Computed values

Experiment gives O3Sc2 (Ia-3) a volume of 11.96 Å³/atom (diffraction). With DFT (r2SCAN), we obtain for monoclinic O3Sc2 a volume per atom of 11 Å3/atom.

With DFT (r2SCAN), we obtain for Hf5NiOs4 (P4/mmm) a highest magnetic moment on any atom of 0.75 Bohr magnetons, a μ_0M_s of 0.00 T, an abs((N_↑ − N_↓)/(N_↑ + N_↓)) at E_F of 0.0 % and a lowest energy among non-FM spin configurations, referenced to FM of -41 meV per magnetic atom.

Calculations on AcI2O (C2/m) with r2SCAN+rVV10 yield a modulus of rigidity of 17 GPa and a Young's modulus of elasticity of 40 GPa.

Calculations on AuBa2N (Fd-3m) with r2SCAN+rVV10 yield a formation enthalpy of -0.6 eV per atom.

In experiments on BaO (Fm-3m), the smallest direct gap is 3.98 eV (NaCl type, single crystal, 2 K, direct gap at X point). With G₀W₀@r2SCAN, we obtain for rock-salt BaO (Fm-3m) a min. E_g^dir (G0W0, r2SCAN start) of 3.84 eV and a direct QP gap minus fundamental QP gap (G_0W_0 from r2SCAN) of 0.00 eV.

With DFT (r2SCAN), we obtain for Co2Na3O4 (C2/c) a formation enthalpy of -1.4 eV per atom.

With hybrid DFT (HSE06), we obtain for CoO6Pt3 (Cmmm) a calculated smallest direct gap of 1.35 eV.

Calculations on Ge6Lu2Ni (Amm2) with DFT (r2SCAN) yield a mass density of 8.50 g cm⁻³, a signed distance to the hull of all other phases (positive above) of 24 meV per atom, an E_coh of 4.53 eV per atom and a DOS at the Fermi level of 0.21 per eV per atom.

With DFT (r2SCAN), we obtain for BiBrSe (Pnma) a magnetic moment per atom of 0.0 μB/atom.

Calculations on Co2P2Y (I4/mmm) with DFT (r2SCAN) yield a magnetic moment per atom of 0.0 μB/atom.

With hybrid DFT (HSE06), we obtain for F5ThTl (Amm2) a calculated smallest direct gap of 5.28 eV, a mass density of 6.82 g cm⁻³ and a signed distance to the hull of all other phases (positive above) of 134 meV per atom.

With DFT (r2SCAN), we obtain for Ba2Cu4O8Y (Y124) a magnetic moment per atom of 0.0 μB/atom.

With DFT (r2SCAN), we obtain for C2O6RbY (R-3m) a formation enthalpy of -2.3 eV per atom.

With DFT (r2SCAN), we obtain for AgF2FeO (Imma) a calculated VBM–CBM gap of 1.4 eV.

Calculations on BaAgBi (P63/mmc) with r2SCAN+rVV10 yield a modulus of rigidity of 26 GPa and a Young's modulus of elasticity of 65 GPa.

With DFT (r2SCAN), we obtain for Ir2LiV (Fm-3m) a formation enthalpy of -0.6 eV per atom.

With PBEsol+DMFT at 600 K, paramagnetic, we obtain for KLa2NiO5 (P21/c) (double counting: following, kelvin: 600) a calculated energy gap of the paramagnetic state from dynamical mean-field theory of 1.6 eV, a largest dynamically screened local magnetic moment along a single axis in the paramagnetic phase (DMFT) of 1.1 Bohr magnetons and a largest equal-time local moment along one axis in DMFT of 1.36 Bohr magnetons.

With DFT (r2SCAN), we obtain for NpGa2 (C2/m) a formation enthalpy of -0.5 eV per atom.

With DFT (r2SCAN), we obtain for As2Ti2Zr (Pnma) a volume per atom of 18 Å3/atom.

With DFT (r2SCAN), we obtain for CoPd (Pm-3m) a mass density of 10.04 g cm⁻³, a signed distance to the hull of all other phases (positive above) of 91 meV per atom, an E_coh of 4.34 eV per atom and a DOS at the Fermi level of 0.66 per eV per atom.

With AFQMC on cohesion (with the RPA's size correction), we obtain for Ag3CsO2 (P-3m1) an AFQMC cohesive energy of 2.85 eV per atom and a fraction of the cohesive energy due to electron correlation of 69 %.

Experiment gives BBe2CsF2O3 (R32) an optical gap of 8.23 eV (UV absorption edge). Calculations on BBe2CsF2O3 (R32) with hybrid DFT (HSE06) yield a calculated VBM–CBM gap of 8.0 eV.

With hybrid DFT (HSE06), we obtain for BrHfN (Pmmn) a calculated VBM–CBM gap of 3.2 eV.

Calculations on Br4Ca2Cl3Cs3 (I4/mmm) with r2SCAN0 yield a formation enthalpy of -2.4 eV per atom.